Calculated properties

compound & space group & case & theory & calculated electronic band gap [eV] & experiment \\
\hline
NbW2S4Te2 & Cm & - & HSE06+D3(BJ) & 0.0 & - \\
Cu2SnCl6 & R3 & -1.5% biaxial strain in the (0001) plane & rVV10 & 0.3 & - \\
ordered Mg$_{0.5}$Hg$_{0.5}$O & No. 166 & - & DD-RSH-CAM & 4.4 & - \\
ZrAu$_3$ & No. 194 & - & HSE06 hybrid DFT & 0.0 & - \\
MnRh$_2$In & No. 166 & - & HSE06 hybrid DFT & 0.0 & - \\
ScZrRuCo & P4mm & +2.4% biaxial strain in the (100) plane, other dimensions held & HSE06 hybrid DFT & 0.0 & - \\
MnP-type PtSi & - & - & optB86b-vdW & 0.0 & band gap = 0 eV (B31, a metal, no gap) \\
Ga$_2$NP & No. 115 & - & DSH & 1.5 & - \\
AgInGa$_4$Te$_3$SSe$_4$ & No. 8 & - & mTASK & 1.6 & - \\
Sc2PBi & P63/mmc & +1.5% biaxial strain in the (11-20) plane, other dimensions held & HSE06 hybrid DFT & 0.0 & - \\
ordered MgBr$_{0.5}$I$_{1.5}$ & No. 6 & - & rVV10 & 3.2 & - \\
Sr2Ca2Ru4SiGe3 & I4mm & +0.8% biaxial strain in the (001) plane & DFT-LDA & 0.0 & - \\
Mg$_2$ZnC$_3$N$_6$ & No. 12 & - & evGW@r2SCAN & 6.0 & - \\
RbPbI$_3$ & No. 140 & lattice parameters set to CsPbI$_3$ values & DFT-LDA & 1.5 & - \\
tetragonal YOF & No. 129 & applied [110]–[001] shear of +3% & CAM-B3LYP & 9.7 & unstrained YOF (R-3m): band gap = 7.2 eV (powder) \\
CoZn$_5$ & No. 155 & - & PBEsol+DMFT & 0.0 & - \\
Ag4TiTe4 & I-42m & -1.5% biaxial strain in the (110) plane & GAM & 0.9 & - \\
TiSn$_2$S$_3$Se$_3$ & No. 156 & - & TM & 0.4 & - \\
Al$_6$WO$_{12}$ & No. 148 & - & GGA-PBEsol & 3.2 & - \\
TiSiC2 & Pmc21 & - & B3LYP & 1.8 & - \\
MgIr$_3$ & No. 44 & -2.25% equibiaxial strain in (001) & HSE06 hybrid DFT & 0.0 & - \\
SnGe7Si4 & P1 & - & HISS+SOC & 1.0 & - \\
CaAl$_2$Bi$_2$ & No. 166 & - & r2SCAN meta-GGA & 0.0 & - \\
CaBiAsO$_6$ & No. 149 & - & GW (G₀W₀@PBEsol) & 3.4 & - \\
CsKNa2S2 & P4mm & - & r2SCAN meta-GGA & 2.9 & - \\
Mg4Se3Te & Cm & +1% uniaxial strain along [010] & GGA-PBEsol & 2.0 & - \\
Rb2MgGeTe4 & I-42m & +1.6% biaxial strain in the (100) plane & GGA-PBEsol & 0.7 & - \\
AuAlSeTe & I212121 & - & DD-r2SCANH & 1.3 & - \\
GeSe & No. 87 & - & DSH+SOC & 1.6 & GeSe (Pnma): band gap = 1.2 eV (optical) \\
Co$_2$ZrGe$_2$ & No. 139 & - & HSE03 & 0.0 & - \\
cubic perovskite BaFeO$_3$ & - & 1.5 GPa & GGA-PBEsol & 0.0 & - \\
RbSeO$_4$ & No. 2 & lattice parameters set to KSeO$_4$ values & HISS & 7.3 & - \\